First-principles data

According to LDA, monoclinic LaSO3Cl (P2_1/m, no. 11) has an E_f of -2.41 eV/atom.
At the SevenNet-0 (machine-learned potential) level, cubic Ba3ZnO (Pm-3m, no. 221) (at the lattice parameters of Ca3ZnO) shows a lowest optical phonon frequency at Γ (imaginary shown as negative) of -161.2 cm^-1.
At the r2SCAN+rVV10 level, trigonal YSc2In3N6 (P3m1, no. 156) shows a cell volume per atom of 12.4 A^3/atom.
According to HSE06, monoclinic CsKIn2O2 (Cm, no. 8) has a calculated energy gap of 1.24 eV.
According to r2SCAN+D3(BJ), WPd2 (Immm) (+1% biaxial strain in the (001) plane) has a DOS within ~0.2 eV of EF of 0.534 states/eV per atom, a mean magnitude of the group velocity on the Fermi surface of 5.345 10⁵ m/s, an energy relative to the unstrained structure of 4.720 meV per atom and an average in-plane stress (σxx + σyy)/2 (tensile > 0) of 5.113 GPa.
At the CHGNet 0.3.0 (machine-learned potential) level, tetragonal InGaN2 (I-42d, no. 122) ((001) biaxial strain, ε∥ = +1%, ε⊥ = 0) shows an energy relative to the unstrained structure of 2.441 meV per atom and an average in-plane stress (σxx + σyy)/2 (tensile > 0) of 2.778 GPa.
At the PET-MAD-S 1.6 (machine-learned potential) level, MgAgCu (P4/nmm) shows a lowest optical phonon frequency at Γ (imaginary shown as negative) of 82.64 cm^-1.
According to rSCAN, rhombohedral CdO (R3m, no. 160) (under uniaxial strain of +2% in the [0001] direction) (remark: doubtful: the gap is so narrow that the bands may be crossed or inverted) has a calculated minimum direct band gap of 0.082 eV. In experiments on unstrained CdO (phase not stated), the smallest direct gap is 2.28 eV (100 K, thermoreflectance).
According to PBEsol, tetragonal Al4PAsSb2 (I-42m, no. 121) (remark: doubtful) has a static dielectric constant ε0 of 12.6.
At the r2SCAN level, AuBO2 (Fmmm) shows a cell volume per atom of 14.0 A^3/atom.
At the TM level, thortveitite-type In2Si2O7 (remark: doubtful: it includes the strain energy of another functional's geometry) shows an E_f of -2.38 eV/atom.
According to HSEsol, orthorhombic perovskite BaPbO3 has a cell volume per atom of 15.1 A^3/atom. In the lab, it shows a volume of 15.44 Å³/atom (diffraction).
At the HSE06 level, cubic SrCaAuP (F-43m, no. 216) shows an elastic stiffness coefficient c44 of 16.40 GPa, a νH of 0.281, a longitudinal wave speed cL in a polycrystal of 3.809 km/s, an aggregate shear-wave velocity VS of 2.101 km/s and a Debye temperature from elastic wave velocities of 238.8 K.
At the r2SCAN+D3(BJ) level, trigonal Ba2Ca2O2SeTe (P3m1, no. 156) shows an E_f of -2.45 eV/atom.
According to SevenNet-0 (machine-learned potential), monoclinic WIrCuAl3 (P2/m, no. 10) (remark: doubtful: it relaxed to a cell whose proportions differ from the given one's by over 8%) has a cell volume per atom of 17.2 A^3/atom.
At the MS2 level, hexagonal CrP2 (P-6m2, no. 187) (remark: doubtful: the gap is so narrow that the bands may be inverted) shows a CBM effective mass of 0.62 m₀.